Q: What does DFT-HSE06 give for BiTiSbO$_6$ (space group P312)?
A: The calculated band gap E$_g$ is 3.1 eV.

Q: What does DD-RSH-CAM give for Na$_3$Al(BO$_3$)$_2$ (space group P$\bar{3}$m1)?
A: The calculated band gap E$_g$ is 7.4 eV.

Q: What does DFT-HSE06 give for KLaSiS4 (space group P21)?
A: The calculated band gap E$_g$ is 3.8 eV.

Task: estimate the r2SCAN+rVV10 result for Pb2(SeO4)F2 (space group C2/c).
Answer: calculated band gap E$_g$ 3.6 eV

Q: What does DFT-r2SCAN give for LaMgBeH$_7$ (space group P4$_1$)?
A: The calculated band gap E$_g$ is 3.1 eV.

Q: What does DFT-r2SCAN give for elpasolite Rb$_2$KGaF$_6$ (space group Fm$\bar{3}$m)?
A: The calculated band gap E$_g$ is 7.1 eV.

Task: estimate the DFT-HSE06 result for Cs$_3$NbF$_8$ (space group I$\bar{4}$2m).
Answer: calculated band gap E$_g$ 6.1 eV

Task: estimate the DFT-HSE06 result for ordered K$_{0.5}$Na$_{0.5}$SbS$_2$ (space group P1).
Answer: calculated band gap E$_g$ 2.2 eV

Task: estimate the r2SCAN+rVV10 result for Ba$_2$Mn$_2$Sb$_2$O (space group P6$_3$/mmc).
Answer: calculated band gap E$_g$ 0.7 eV
As measured, Ba2Mn2Sb2O (P63/mmc) has a band gap of 0.59 eV (single crystal, transport gap).

Q: What does r2SCAN+D4 give for (SCl$_2$F)(AsF$_6$) (space group P2$_1$)?
A: The calculated band gap E$_g$ is 4.8 eV.

Task: estimate the PBE0 result for lithium fluoride.
Answer: calculated band gap E$_g$ 12.3 eV
In the lab, it shows a band gap of 13.7 eV (single crystal, optical absorption).

Q: What does DD-r2SCANH give for LiAl(PO4)(OH) (space group P-1)?
A: The calculated band gap E$_g$ is 10.4 eV.

Q: What does DFT-r2SCAN give for Mg$_6$Cu$_7$Al$_3$Si$_2$ (space group C2/m)?
A: The calculated band gap E$_g$ is 0.0 eV.

Q: What does DFT-r2SCAN give for TiTa$_2$CAs (space group Cmcm)?
A: The calculated band gap E$_g$ is 0.0 eV.

Q: What does DFT-HSE06 give for Si$_3$O$_5$F$_2$ (space group Ama2)?
A: The calculated band gap E$_g$ is 7.8 eV.

Task: estimate the r2SCANh result for LaGaN$_2$ (space group I$\bar{4}$2d).
Answer: calculated band gap E$_g$ 3.0 eV

Q: What does DFT-r2SCAN give for Cs$_3$AgC$_4$ (space group R$\bar{3}$m)?
A: The calculated band gap E$_g$ is 3.1 eV.

Task: estimate the DFT-HSE06 result for Tl2AgSbSe4 (space group R3m).
Answer: calculated band gap E$_g$ 0.0 eV

Q: What does DFT-HSE06 give for TiSi$_2$O$_6$ (space group C2)?
A: The calculated band gap E$_g$ is 6.1 eV.

Q: What does HSE06 with spin-orbit coupling give for CuAlGeS$_4$ (space group Imma)?
A: The calculated band gap E$_g$ is 1.0 eV.

Q: What does DD-RSH-CAM with spin-orbit coupling give for KBiGeS$_4$ (space group P2$_1$/c)?
A: The calculated band gap E$_g$ is 2.6 eV.

Q: What does DFT-HSE06 give for nitrosyl iodide (space group Pmc2$_1$)?
A: The calculated band gap E$_g$ is 2.1 eV.

Task: estimate the DFT-HSE06 result for Na2FeO2(OH) (space group Cc).
Answer: calculated band gap E$_g$ 4.4 eV

Task: estimate the r2SCANh result for cobaltic fluoride (space group P4$_2$/mnm).
Answer: calculated band gap E$_g$ 3.0 eV

Q: What does DFT-r2SCAN give for Rh$_3$Se$_8$ (space group R$\bar{3}$)?
A: The calculated band gap E$_g$ is 0.0 eV.

Q: What does r2SCAN+U give for Co2MnFe2HfO8 (space group C2/m)?
A: The calculated band gap E$_g$ is 0.5 eV.

Task: estimate the DFT-PBE result for K$_2$Pb$_2$O$_3$ (space group I2$_1$3).
Answer: calculated band gap E$_g$ 1.7 eV

Task: estimate the DFT-HSE06 result for platinic iodide (space group Fdd2).
Answer: calculated band gap E$_g$ 0.0 eV

Task: estimate the DD-r2SCANH with spin-orbit coupling result for Sr2ScF7 (space group P21/c).
Answer: calculated band gap E$_g$ 12.4 eV

Task: estimate the r2SCAN+U+rVV10 result for Cs$_2$TlCrCl$_6$ (space group Fm$\bar{3}$m).
Answer: calculated band gap E$_g$ 2.5 eV

Q: What does DD-r2SCANH with spin-orbit coupling give for CaGeF$_6$ (space group Pna2$_1$)?
A: The calculated band gap E$_g$ is 12.8 eV.

Task: estimate the r2SCAN+rVV10 result for NaOH·2H$_2$O (space group I4mm).
Answer: calculated band gap E$_g$ 4.8 eV